| crystal | space group | system | theory | result | observed |
|---|---|---|---|---|---|
| Fe17Th2 | R-3m, no. 166 | - | r2SCAN+DMFT at 600 K with a fixed double counting, paramagnetic | paramagnet's gap by DMFT 0.0 eV; largest instantaneous local moment along one axis by DMFT 2.29 μB; paramagnet's largest lasting local moment along one axis by DMFT 1.54 μB | - |
| Nb2TiC2 | C2/c, no. 15 | - | r2SCAN+DMFT at 600 K with a fixed double counting, paramagnetic | paramagnet's gap by DMFT 0.0 eV; mass enhancement by DMFT 1.11; electronic heat capacity coefficient γ by DMFT, per formula unit 8.8 mJ/(mol K²); instantaneous local moment by DMFT 1.689 μB | - |
| Be2Ti3Si3 | Cmcm, no. 63 | - | PBEsol+DMFT at 600 K with a fixed double counting, paramagnetic | paramagnet's gap by DMFT 0.0 eV; mass enhancement by DMFT 1.15; electronic heat capacity coefficient γ by DMFT, per formula unit 6.7 mJ/(mol K²); largest instantaneous local moment along one axis by DMFT 1.66 μB; paramagnet's largest lasting local moment along one axis by DMFT 0.09 μB | - |
| Mn2Fe5Al | P4/mmm | double counting: fixed, bands: pbesol, kelvin: 600 | PBEsol+DMFT at 600 K with a fixed double counting, paramagnetic | paramagnet's gap by DMFT 0.0 eV; paramagnet's largest lasting local moment along one axis by DMFT 2.76 μB; largest instantaneous local moment along one axis by DMFT 3.12 μB | - |
| Fe5Si2B | I4/mcm, no. 140 | - | PBEsol+DMFT at 600 K with a fixed double counting, paramagnetic | paramagnet's gap by DMFT 0.0 eV; mass enhancement by DMFT 2.26; electronic heat capacity coefficient γ by DMFT, per formula unit 70.0 mJ/(mol K²); largest instantaneous local moment along one axis by DMFT 1.98 μB; paramagnet's largest lasting local moment along one axis by DMFT 1.07 μB | - |
| IrMo5Nb6 | Immm, no. 71 | - | PBEsol+DMFT at 600 K with a fixed double counting, paramagnetic | paramagnet's gap by DMFT 0.0 eV; mass enhancement by DMFT 1.08; electronic heat capacity coefficient γ by DMFT, per formula unit 17.1 mJ/(mol K²); largest instantaneous local moment along one axis by DMFT 1.74 μB; paramagnet's largest lasting local moment along one axis by DMFT 0.10 μB | - |
| NiTaTe5 | Cmcm, no. 63 | - | PBEsol+DMFT at 600 K with a fixed double counting, paramagnetic | paramagnet's gap by DMFT 0.0 eV; mass enhancement by DMFT 1.10; electronic heat capacity coefficient γ by DMFT, per formula unit 4.3 mJ/(mol K²); largest instantaneous local moment along one axis by DMFT 1.00 μB; paramagnet's largest lasting local moment along one axis by DMFT 0.10 μB | - |
| CoRu3 | P-6m2 | - | PBEsol+DMFT at 600 K with a fixed double counting, paramagnetic | paramagnet's gap by DMFT 0.0 eV; mass enhancement by DMFT 1.58; electronic heat capacity coefficient γ by DMFT, per formula unit 18.4 mJ/(mol K²); largest instantaneous local moment along one axis by DMFT 1.62 μB; paramagnet's largest lasting local moment along one axis by DMFT 0.59 μB | - |
| Al3Fe2Mn | Pmmm, no. 47 | double counting: fixed, bands: r2scan, kelvin: 600 | r2SCAN+DMFT at 600 K with a fixed double counting, paramagnetic | paramagnet's gap by DMFT 0.0 eV; lasting local moment by DMFT 2.44 μB; largest instantaneous local moment along one axis by DMFT 2.85 μB | - |
| AlCoFe | P3m1, no. 156 | - | r2SCAN+DMFT at 600 K with a fixed double counting, paramagnetic | paramagnet's gap by DMFT 0.0 eV; largest instantaneous local moment along one axis by DMFT 2.67 μB; paramagnet's largest lasting local moment along one axis by DMFT 2.40 μB | - |
| SnTi5 | P21/m, no. 11 | double counting: fixed, bands: pbesol, kelvin: 600 | PBEsol+DMFT at 600 K with a fixed double counting, paramagnetic | paramagnet's gap by DMFT 0.0 eV; mass enhancement by DMFT 1.27; electronic heat capacity coefficient γ by DMFT, per formula unit 17.2 mJ/(mol K²); paramagnet's largest lasting local moment along one axis by DMFT 0.26 μB; largest instantaneous local moment along one axis by DMFT 1.71 μB | - |
| AlGa2Mn3 | Cmmm, no. 65 | - | PBEsol+DMFT at 600 K with a fixed double counting, paramagnetic | paramagnet's gap by DMFT 0.0 eV; largest instantaneous local moment along one axis by DMFT 3.19 μB; paramagnet's largest lasting local moment along one axis by DMFT 2.90 μB | - |
| CrSe2 | P-3m1, no. 164 | double counting: fixed, kelvin: 600 | r2SCAN+DMFT at 600 K with a fixed double counting, paramagnetic | paramagnet's gap by DMFT 0.0 eV; paramagnet's largest lasting local moment along one axis by DMFT 2.68 μB; largest instantaneous local moment along one axis by DMFT 3.05 μB | CrSe2 (1H (trigonal prismatic) monolayer, P63/mmc): band gap 0.75 eV (monolayer, film, nanostructure, scanning tunneling spectroscopy) |
| Fe2ReAl | P4/mmm | j: 0.41, double counting: fixed, bands: pbesol, kelvin: 600 | PBEsol+DMFT at 600 K with J = 0.41 eV and a fixed double counting, paramagnetic | paramagnet's gap by DMFT 0.0 eV; mass enhancement by DMFT 1.61; electronic heat capacity coefficient γ by DMFT, per formula unit 25.7 mJ/(mol K²); paramagnet's largest lasting local moment along one axis by DMFT 0.50 μB; largest instantaneous local moment along one axis by DMFT 1.66 μB | - |
| A15 Mo3Si | - | - | r2SCAN+DMFT at 600 K with a fixed double counting, paramagnetic | paramagnet's gap by DMFT 0.0 eV; mass enhancement by DMFT 1.09; instantaneous local moment by DMFT 1.728 μB; lasting local moment by DMFT 0.00 μB | band gap 0 eV (a metal, no gap) |
| Ni2TaTe3 | P21/m, no. 11 | - | PBEsol+DMFT at 600 K with a fixed double counting, paramagnetic | paramagnet's gap by DMFT 0.0 eV; mass enhancement by DMFT 1.30; electronic heat capacity coefficient γ by DMFT, per formula unit 6.7 mJ/(mol K²); largest instantaneous local moment along one axis by DMFT 0.99 μB; paramagnet's largest lasting local moment along one axis by DMFT 0.10 μB | - |